DFT results

[QSGW] SnHfPb2O6 (space group Fm-3m): calculated E_gap = 4.46 eV
[DFT (PBEsol)] TaS (space group I41md): cell volume per atom = 15.0 Å3/atom
[DFT-LDA] Tl2TeS4 (space group C2/m): heat of formation = -0.12 eV per atom
[DFT (PBEsol)] NiPtCoFe (space group P2/m): cell volume per atom = 12.0 Å3/atom
[DFT (PBEsol)] IrMoSi (space group P-62m): electronic DOS in a window of about ±0.2 eV centered on the Fermi energy = 0.886 states/eV per atom
[r2SCAN meta-GGA] ZnHgSe2 (space group Cm), uniaxial strain ε = -0.75% along [11-20]: cell volume per atom = 26.0 Å3/atom
[HSE06+D3] HCl (space group Pnma): calculated minimum direct band gap = 7.321 eV, hole eff. mass (directional harmonic avg.) = 1.954 m_e
[B1WC] CaHF (space group Pmmn): calculated minimum direct band gap = 3.693 eV, median optical excitation energy = 10.43 eV
[SG4] Ni3RuGe2Si2 (space group Amm2), uniaxial strain ε = +2% along [010]: electronic DOS in a window of about ±0.2 eV centered on the Fermi energy = 0.197 states/eV per atom
[SevenNet-0 (machine-learned potential)] Co4SiGe (space group Pmn2_1): cell volume per atom = 11.2 Å3/atom
[r2SCAN meta-GGA] CoRh3 (space group Pm-3m), uniaxial strain ε = +1.5% along [110]: calculated E_gap = 0.00 eV
[DD-RSH-CAM] trirutile-type Ta2MgO6, uniaxial strain ε = +3% along [110]: calculated E_gap = 5.38 eV [observed: unstrained Ta2MgO6 (P42/mnm): band gap 4.28 eV (absorption edge in optical transmission)]
[DFT (PBEsol)] BiCuSr (space group P-6m2) (remark: without LO-TO splitting): highest-frequency Γ mode without LO–TO splitting = 177 1/cm
[DFT (PBEsol)] AlFe2Ti (space group P4/mmm): lattice constant a = 4.039 Å, c-axis length = 2.916 Å, density = 6.512 g cm⁻³, mean nearest-neighbour distance = 2.491 Å
[DFT-LDA] half-Heusler PbPdZr (space group F-43m) (remark: doubtful: the cell isn't fully relaxed): cell volume per atom = 21.1 Å3/atom
[HSE06 hybrid DFT] Ca2LiGe3Al4 (space group P-4m2): calculated E_gap = 0.00 eV
[DFT-LDA] Bi2CuFeAg2O8 (space group P-4) (remark: doubtful: it includes the strain energy of another functional's geometry): heat of formation = -0.78 eV per atom
[GFN1-xTB (tight binding)] Al6As5Sb (space group P3m1): minimum optical phonon frequency ω_min at the Γ point (imaginary modes negative) = -29.14 1/cm
[optPBE-vdW] NiPtAuZn (space group P4/mmm), no spin: cell volume per atom = 14.8 Å3/atom
[BEEF-vdW] Y2Ca2O4IBr (space group P4mm): conduction-band effective mass = 0.51 m_e
[DFT (PBEsol)] Ba2KO6I (space group R-3) (remark: doubtful: the cell's symmetry or starting geometry may have kept it from a lower structure): calculated minimum direct band gap = 3.135 eV
[r²SCAN+D4] AuAgAl2O4 (space group P-6m2): cell volume per atom = 11.0 Å3/atom
[r2SCAN meta-GGA] NiSi (space group Pmmn): heat of formation = -0.42 eV per atom [observed: NiSi (Pnma): formation enthalpy -89.6 kJ/mol (298 K)]
[r2SCAN meta-GGA] Cd5SSeTe3 (space group R3m): conduction-band effective mass = 0.10 m_e
[r2SCAN meta-GGA] CuRu4Ni3 (space group P2/m) (remark: doubtful: the average over energy may be far from the value at the Fermi level itself, and can even change the other way): electronic DOS in a window of about ±0.2 eV centered on the Fermi energy = 1.238 states/eV per atom
[r2SCAN meta-GGA] AuHf3N (space group Pm-3m), under biaxial strain of -1% in the (110) plane: electronic DOS in a window of about ±0.2 eV centered on the Fermi energy = 0.499 states/eV per atom, strain energy = 3.204 meV per atom, mean in-plane normal stress in the tension-positive convention = -3.226 GPa
[GFN1-xTB (tight binding)] Pt8Rh (space group I4/mmm), uniaxial strain ε = -1.5% along [001]: cell volume per atom = 17.1 Å3/atom
[r2SCAN meta-GGA] NbAlPb2O6 (space group Fm-3m), lattice fixed to that of Ba2AlNbO6: hole eff. mass (directional harmonic avg.) = 0.481 m_e, polycrystalline shear modulus in the Voigt-Reuss-Hill approximation = 82.85 GPa, VRH-averaged elastic modulus E = 210.3 GPa, c11 = 227.1 GPa, c12 = 114.1 GPa
[DFT-LDA] Al4Co5Ta (space group P4/mmm), 12 GPa: electronic DOS in a window of about ±0.2 eV centered on the Fermi energy = 0.360 states/eV per atom
[PET-OMAD-S+D3(BJ) (machine-learned potential)] C14H24Pb2 (space group C2/m): heat of formation = 0.08 eV per atom
[HSE06 hybrid DFT] ZrCu2Tl2Se4 (space group C2/m): lattice constant a = 14.43 Å, unit cell dimension b = 3.939 Å, c-axis length = 7.963 Å, density = 7.310 g cm⁻³, mean nearest-neighbour distance = 2.648 Å, lattice angle β of the conventional cell = 108.9 deg
[mBJ] Li3N (space group Pm-3m): calculated E_gap = 1.82 eV [observed: Li3N (hexagonal alpha-Li3N, P6/mmm): band gap 2.18 eV (single crystal, optical measurement)]